Mn2CoZn [P4mm] | HSE12s | magnetic moment 2.76 μB/atom
TiNi$_{2}$ [Fd$\bar{3}$m], +0.8% [001] uniaxial strain | GGA-PBEsol | lowest optical phonon at the zone centre (negative if imaginary) -39.52 cm⁻¹
Sc$_{2}$WN$_{4}$ [Fddd] | DSH | computed smallest direct gap 2.013 eV
β-MoGe$_{2}$ [I4/mmm] | PET-MAD-S 1.6 (machine-learned potential) | volume 15.0 Å³/atom [expt.: MoGe2 (Pnma): volume 15.65 Å³/atom (diffraction)]
VP [I41md] | optPBE-vdW | volume 13.5 Å³/atom [expt.: VP (P63/mmc): volume 13.62 Å³/atom (diffraction)]
Ga$_{2}$Al$_{3}$P$_{3}$N$_{2}$ [R3m] | r²SCAN | density 3.459 g/cm³ | mean distance to the nearest neighbour 2.116 Å | lattice constant a 3.577 Å | lattice constant c 44.35 Å | mean distance from the N site to its 4 nearest neighbours 2.079 Å
YRhPdZn [F$\bar{4}$3m] | OFR2 | density of states within about 0.2 eV of the Fermi level 0.519 states/eV per atom | mean Fermi velocity 4.244 10⁵ m/s
ZnTe | PBEsol on HSE06 bands with spin–orbit coupling | electron mobility at 300 K (mean over directions) 1230 cm²/(V s) | electron mobility at 300 K (along the stress) 1230 cm²/(V s) | electron mobility at 300 K (across the stress, on average) 1230 cm²/(V s) | hole mobility at 300 K (mean over directions) 143.8 cm²/(V s) | hole mobility at 300 K (along the stress) 143.8 cm²/(V s) | hole mobility at 300 K (across the stress, on average) 143.8 cm²/(V s) [expt.: electron mobility 330 cm²/(V s) (zincblende), hole mobility 100 cm²/(V s) (zinc blende, approximate)]
sphalerite-type CdSe | GGA-PBEsol | volume 28.2 Å³/atom [expt.: CdSe (P63mc): volume 28.05 Å³/atom (diffraction)]
MgZn$_{5}$GeO$_{8}$ [Immm] | GGA-PBEsol | longitudinal speed of sound in a polycrystal 6.451 km/s | transverse speed of sound in a polycrystal 3.333 km/s | elastic Debye temperature 512.7 K
ZnSn$_{4}$SeTe$_{4}$ [I4mm] | GGA-PBEsol | density of states within about 0.2 eV of the Fermi level 0.165 states/eV per atom
TaNbWMo [P4mm] | r²SCAN | resistivity at 300 K 5.1 μΩ cm
CaAs2O6 [P-31m] | PET-OMAD-S (machine-learned potential) (remark: without LO-TO splitting) | highest zone-center phonon 723 cm-1
Y$_{2}$In$_{2}$Se$_{5}$S [Cm] | r2SCAN+D3(BJ) | lowest optical phonon at the zone centre (negative if imaginary) 30.50 cm⁻¹
V$_{2}$W$_{2}$O$_{11}$ [R$\bar{3}$m] | HSE06+D3 | volume 14.0 Å³/atom
In$_{2}$BP$_{3}$ [I$\bar{4}$m2], +1.5% [001] uniaxial strain | GGA-PBEsol | lowest optical phonon at the zone centre (negative if imaginary) 50.45 cm⁻¹ | mean lattice thermal conductivity at 300 K 13.58 W/(m K) | lattice thermal conductivity across the c axis at 300 K 14.94 W/(m K) | mean lattice thermal conductivity at 300 K with a single isotope of each element 13.65 W/(m K)